Computed values

We ran r2SCAN+U on CrO2 (Cmcm) and found that its theoretical smallest valence-to-conduction band separation at the same k-point is 0.49 eV. When MnO4Sr2 (I4/mmm, #139) (start: r²SCAN) is calculated with spin-polarised G₀W₀@r2SCAN, the energy separation from the CBM up to the lowest empty d state in one-shot GW on r2SCAN is 0.00 eV. We ran DFT (r2SCAN) on SiTi (P4/mmm, #123) and found that its formation energy from the elements is -0.52 eV per atom. When SiTi (Pnma) is measured, the formation enthalpy is -0.741 eV/atom (mass spectrometry). We ran r2SCAN+rVV10 on Cu2F5Rb (C2/c, #15) and found that its maximum altermagnetic splitting ΔE_max is 0.22 eV, its avg. altermagnetic splitting ΔE_avg is 0.051 eV and its energy of the lowest non-altermagnetic order relative to the lowest altermagnetic order is 4.8 meV per magnetic atom. When K2LiLuBi2 (P-4m2) is calculated with r2SCAN+rVV10, the mass per unit volume is 5.51 g/cc, the energy relative to competing phases is -42 meV per atom and the crystal binding energy relative to isolated atoms is 2.92 eV per atom. We ran r2SCAN+rVV10 on Bi2Cl3O4P (P2_1/m, #11) and found that its volume is 19.3 Å³ per atom. When LaBN2 (I4/mcm) is calculated with r2SCAN+rVV10, the mass per unit volume is 5.53 g/cc and the crystal binding energy relative to isolated atoms is 6.46 eV per atom. We ran r2SCAN+U on Cl2Cs2MnO6V2 (Cmm2, #35) and found that its total magnetic moment per atom is 0.00 μ_B/atom. When CrNbCl6 (C2) is calculated with r2SCAN+U+rVV10 (remark: the magnetic order is undecided), the total magnetic moment per atom is 0.62 μ_B/atom. We ran r2SCAN+D4 on Ge2Te (R3m, #160) and found that its volume is 26.4 Å³ per atom. We ran r2SCAN+U on RbNi(SO4)2 (P-3) and found that its theoretical smallest valence-to-conduction band separation at the same k-point is 0.26 eV. When KMnO4 (I4_1/a, #88) is calculated with r2SCAN+rVV10, the mass per unit volume is 2.87 g/cc and the crystal binding energy relative to isolated atoms is 4.22 eV per atom. As measured, KMnO4 (Pnma) has a density of 2.7 g/cm³ (given as specific gravity) and a cohesive energy of 2203.8 kJ/mol (298 K). When YbRu2P2 (I4/mmm) is calculated with DFT (r2SCAN), the formation energy from the elements is -1.09 eV per atom. When As (P-3m1, #164) is calculated with r2SCAN+rVV10, the formation energy from the elements is 0.01 eV per atom. Experiment gives As (yellow) a formation enthalpy of 14.6 kJ/mol (relative to grey arsenic). When NiZnGe (P4/mbm) is calculated with DFT (r2SCAN), the mass per unit volume is 7.67 g/cc, the energy relative to competing phases is 27 meV per atom, the crystal binding energy relative to isolated atoms is 3.52 eV per atom and the DOS at EF is 0.32 per eV per atom. When LiS2Sc (R-3m, #166) is calculated with DFT-PBE, the theoretical smallest valence-to-conduction band separation at the same k-point is 2.41 eV. When Co2Fe2H (I4/mmm, #139) is calculated with DFT (r2SCAN), the volume is 9.7 Å³ per atom. We ran hybrid DFT (HSE06) on N6Sr (I422, #97) and found that its theoretical smallest valence-to-conduction band separation at the same k-point is 5.22 eV. When Cs3PaSe4 (Pnma, #62) (no spin) is calculated with r2SCAN+rVV10, the theoretical energy gap is 1.65 eV. We ran r2SCAN+rVV10 on AcAuUO6 (I-4) and found that its formation energy from the elements is -2.49 eV per atom. We ran hybrid DFT (HSE06) on rock-salt MgS (Fm-3m, #225) and found that its theoretical energy gap is 3.81 eV. When InNbO4 (Pnc2, #30) is calculated with DFT (r2SCAN), the formation energy from the elements is -2.49 eV per atom. When B2Hg2O5 (P-1, #2) is calculated with DFT (r2SCAN), the bulk elastic modulus is 36 GPa. When Bi2ZnTiO6 (Cm) is calculated with PBEsol, harmonic, the softest optical mode frequency at q = 0 in GGA-PBEsol (negative if unstable) is 59 1/cm, the PBEsol maximum zone-center phonon frequency without the nonanalytic term is 721 1/cm, the PBEsol-calculated frequency of the lowest-lying cell-doubling phonon (negative for an unstable mode) is -30 1/cm, the largest imaginary phonon frequency from PBEsol (shown as negative, 0 if none) is -30 1/cm and the maximum lattice vibrational frequency at the PBEsol level is 805 1/cm.